With HSE06@PBE, we obtain for a sheet of SnGeSe2 (Pmc21) (3 layers) a theoretical smallest direct gap of 0.992 eV.
Calculations on a (11-20)-oriented film of LiGaTe2 (lithium gallium ditelluride) (about 11 Å thick (on the ordered crystal's own axes), with Se for the outermost Te) with vdW-DF-C09 yield a theoretical smallest direct gap of 0.715 eV.
Calculations on a 2D sheet of 3R-moly disulfide (5 layers) with DFT-LDA yield a theoretical smallest direct gap of 1.504 eV.
With DFT-LDA, we obtain for HgTiN2 (P3m1) a theoretical smallest direct gap of 1.130 eV.
In experiments on GaP0.6As0.4 (alloy, F-43m), the smallest direct gap is 2.16 eV (polycrystal, 1e+17 carriers per cm³, 300 K, electroreflectance). Calculations on rhombohedral ordered GaP0.6As0.4 (11-20) (R3m, No. 160) (4.0 Å film) with HSE03 yield a theoretical smallest direct gap of 2.478 eV.
With PBE0@PBE, we obtain for monoclinic MoSTe (Cm, No. 8) a theoretical smallest direct gap of 2.336 eV.
Calculations on trigonal WSeTe (P-3m1, No. 164) with HSE06@PBE yield a theoretical smallest direct gap of 1.742 eV.
With HSEsol, we obtain for YSc2InN4 (I4/mmm) a theoretical smallest direct gap of 1.707 eV.
With HSE03, we obtain for orthorhombic ordered Ge0.5Si0.5O2 (010) (Cmmm, No. 65) (9.2 Å film) a theoretical smallest direct gap of 3.602 eV.
In the lab, bulk CdTe (zincblende, F-43m) shows a band gap of 1.43 eV (298 K). With GLLB-SC, we obtain for the (110) surface of zinc-blende CdTe (F-43m) (7.0 Å film) a theoretical smallest direct gap of 2.539 eV.
When bulk In0.5Ga0.5P (alloy, F-43m) is measured, the band gap is 1.9 eV (295 K). Calculations on trigonal ordered In0.5Ga0.5P (11-20) (P3m1, No. 156) (10.0 Å film) with HSE yield a theoretical smallest direct gap of 2.291 eV.
Measurements on TaNO (P21/c) find a smallest direct gap of 2.67 eV (powder, optical). Calculations on β-TaNO with HSEsol yield a theoretical smallest direct gap of 3.265 eV.
Calculations on a sheet of SnZnTe2 (R3m) (2 layers) with HSE06@PBE yield a theoretical smallest direct gap of 1.243 eV.
Calculations on monoclinic ordered ZnS0.5Se0.5 (010) (Cm, No. 8) (7.8 Å film) with GGA-PBE yield a theoretical smallest direct gap of 2.642 eV.
With GGA-PBEsol, we obtain for monoclinic Au4O3S3 (100) (C2, No. 5) (17.1 Å film) a theoretical smallest direct gap of 0.275 eV.
With PBE0@PBE, we obtain for a 2D sheet of monoclinic ordered In0.5Ga0.5S0.25Se0.75 (Cm, No. 8) (2 layers) a theoretical smallest direct gap of 2.620 eV.